SrPdSi (P213) by r2SCAN → electrical resistivity at 300 K 29.0 μΩ·cm
UN (R-3m) by r2SCAN → average volume per atom 14.8 Å³ per atom; vs experiment: UN (Fm-3m): volume 14.62 Å³/atom (diffraction)
AgTaO3 (Pm-3m) by r2SCAN+rVV10 → effective mass of electrons 0.40 m0
Al3WB8 (Cmmm) by r2SCAN → average volume per atom 8.5 Å³ per atom
LiAcSb2Se (P4/nmm) by r2SCAN+rVV10, from the optical spectrum → ωp,intra 5.43 eV
C3H3O3N3 (R32) by HSE06 → calculated smallest direct gap 6.54 eV
CdMg2As2 (P-3m1) by r2SCAN+rVV10 → electron effective mass for density of states calculations 0.75 m0, lightest principal electron mass 0.17 m0, effective electron mass mn* in the direction of largest mass 0.23 m0, splitting between the lowest and next conduction bands at the conduction band minimum 1.81 eV, density of states effective mass of holes mdh 1.96 m0, lowest hole effective mass in any crystal direction 0.17 m0
PaNSe (P4/nmm) by HSE06 → calculated smallest direct gap 0.32 eV
CsGeF3 (R3m) by r2SCAN → ρ_calc 4.10 g/cm³, formation energy ΔEcp relative to the most competing phases 98 meV/atom, cohesive energy of the solid 4.06 eV per atom
In2MgSe4 (R-3m) by derived from a calculation of effective masses (r2SCAN on HSE06+D3's structure, without spin-orbit coupling) → average in-plane electron effective mass (r2SCAN) 0.14 m0
SrO (P6_3/mmc) by r2SCAN → ρ_calc 5.04 g/cm³, formation energy ΔEcp relative to the most competing phases 48 meV/atom, cohesive energy of the solid 5.24 eV per atom; vs experiment: SrO (Fm-3m): cohesive energy 5.205 eV per atom; SrO (cubic, Fm-3m): density 5.1 g/cm³ (298 K)
NbTaC2 (R-3m) by r2SCAN with the coupling to phonons → linear specific heat coefficient at the r2SCAN level 5.76 mJ/(mol K²)
NiK2Se2 (Immm) by r2SCAN → high-frequency dielectric constant 5.73
CdTcZr2 (P4/mmm) by anisotropic Eliashberg theory in r2SCAN → anisotropic Eliashberg Tc (r2SCAN) 5.3 K
Zn2BaN2 (P-3m1) by r2SCAN → net magnetic moment μ 0.00 μB/atom
ordered PtIn1.5Al0.5 (I-42d) by PBEsol → enthalpy of formation -0.54 eV per atom
AgScTe2 (P-3m1) by r2SCAN+rVV10 → ρ_calc 6.48 g/cm³, cohesive energy of the solid 4.00 eV per atom
Al2Sc (P6_3/mmc) by r2SCAN → ρ_calc 3.05 g/cm³, formation energy ΔEcp relative to the most competing phases 6 meV/atom, cohesive energy of the solid 4.26 eV per atom, N(EF) 0.56 per eV per atom; vs experiment: Al2Sc (Fd-3m): density 3.017 g/cm³ (X-ray density)
Bi2Pb3Se6 (R-3m) by r2SCAN, of the electrons alone, at long wavelengths → birefringence magnitude 0.467, optical refractive index 4.127
Cs2ZrSnTe4 (P2/m) by r2SCAN+rVV10 → calculated band gap 0.00 eV
AlCuK2F6 (Fm-3m) by r2SCAN → calculated smallest direct gap 1.71 eV
ReWTa2 (Fm-3m) by r2SCAN → r2SCAN resistivity of a square wire of width 8 nm at room temperature 17.0 μΩ·cm
KCs2AsO4 (Imm2) by r2SCAN (remark: without LO-TO splitting) → highest phonon wavenumber at q = 0 (without LO–TO splitting) 809 cm⁻¹
Zn2MgLi3Sb3 (Imm2) by rev-vdW-DF2 → enthalpy of formation -0.43 eV per atom
GeSbTe2I (P-3m1), start: r²SCAN by G₀W₀@r2SCAN → lowest direct QP gap from one-shot GW starting from r2SCAN 1.15 eV, Eg,dir − Eg (G0W0 on r2SCAN) 0.04 eV
HfCuGe2 (P4/nmm) by PBEsol → phonon contribution to the resistivity at room temperature along the best-conducting axis 17.69 μΩ·cm, maximum-to-minimum directional resistivity ratio 1.83, line resistivity at 8 nm linewidth and 300 K (square cross-section) 33.8 μΩ·cm
In2NiCa (Cmcm) by r2SCAN → average C_abs/V of a small sphere in water (λ = 700–1350 nm) 7.0 μm² per μm³, average C_abs/V of a small sphere in water (λ = 400–700 nm) 16.0 μm² per μm³
NaLi3I4 (Pca21) by r2SCAN+rVV10 (remark: without LO-TO splitting) → highest phonon wavenumber at q = 0 (without LO–TO splitting) 326 cm⁻¹
Al8CdAg (R3m) by r2SCAN → ρ_calc 4.35 g/cm³, formation energy ΔEcp relative to the most competing phases 31 meV/atom, cohesive energy of the solid 3.25 eV per atom, N(EF) 0.31 per eV per atom
ordered Y2Sn0.5Ge1.5O7 (R-3m) by r2SCAN → ρ_calc 6.02 g/cm³, formation energy ΔEcp relative to the most competing phases 3 meV/atom, cohesive energy of the solid 6.08 eV per atom
C14 Laves phase Tc2Zr by r2SCAN → average C_abs/V of a small sphere in water (λ = 700–1350 nm) 2.7 μm² per μm³, average C_abs/V of a small sphere in water (λ = 400–700 nm) 9.5 μm² per μm³
LaSiP3 (P2_1/c) by Boltzmann equation in r2SCAN → lattice thermal conductivity (κxx + κyy + κzz)/3 at room temperature (r2SCAN, BTE) 4.16 W/(m K)